Calculated properties

HfTi3N4 in P4/mmm by GFN1-xTB (tight binding) => atomic volume 9 Å³/atom
Cd3SSe2 in P3m1 by GGA-PBEsol => ρ 5.390 g/cc, average nearest-neighbor distance ⟨d_NN⟩ 2.580 Å, a 4.244 Å, unit-cell edge length c 10.41 Å, average Cd-site bond length (4 nearest neighbors) 2.601 Å
Ru2Nb3C2N3 in Amm2 by GGA-PBEsol (remark: doubtful: it includes the strain energy of another functional's geometry) => enthalpy of formation -0.4 eV atom⁻¹
RuIr2NbO8 in Cmm2, +1% biaxial strain in the (001) plane by SevenNet-l3i5 (machine-learned potential) => atomic volume 11 Å³/atom
cadmium thiogallate (CdGa2S4) by rev-vdW-DF2 => calculated E_g (direct) 2.103 eV [lab value: smallest direct gap = 3.25 eV (thiogallate, 300 K, forbidden transition, optical)]
defect chalcopyrite CdIn2Te4, +1.6% uniaxial deformation along [001] by r²SCAN => frequency of the lowest Γ-point optical mode (negative values denote imaginary frequencies) 46.54 1/cm, ⟨ε_∞⟩ 8.211, long-wavelength index of refraction (isotropic average) 2.865
kesterite-type Cu2ZnSnSe4, biaxially strained by -1% in the (001) plane by GGA-PBE => atomic volume 24 Å³/atom [lab value: unstrained Cu2ZnSnSe4 (I-42m): volume = 22.93 Å³/atom (diffraction)]
NbZrTiN3 in P3m1 by PET-OMat-S (machine-learned potential) => enthalpy of formation -1.5 eV atom⁻¹
TiMoN in I41md by SevenNet-l3i5 (machine-learned potential) => atomic volume 12 Å³/atom
YAlGa in Cmcm by GGA-PBEsol => enthalpy of formation -0.6 eV atom⁻¹
FeCo2Pt in Pmmm by PET-OMat-S (machine-learned potential) => enthalpy of formation 0.0 eV atom⁻¹
L12 Fe3Pd, FM by GGA-PBE => magnetic moment per atom 2.1 μ_B/atom
Mo2NiP in C2/m by GGA-PBE => a 11.31 Å, b-axis length 8.532 Å, unit-cell edge length c 4.785 Å, β (conventional cell) 113.8 deg
SnCdO2 in Cm by r²SCAN => orientationally averaged effective hole mass (harmonic average) 0.781 m0
SiTeO4 in Cmmm by GGA-PBE => atomic volume 11 Å³/atom
Co3Ni3Cd2C2 in P4mm by r²SCAN => magnetic moment per atom 0.4 μ_B/atom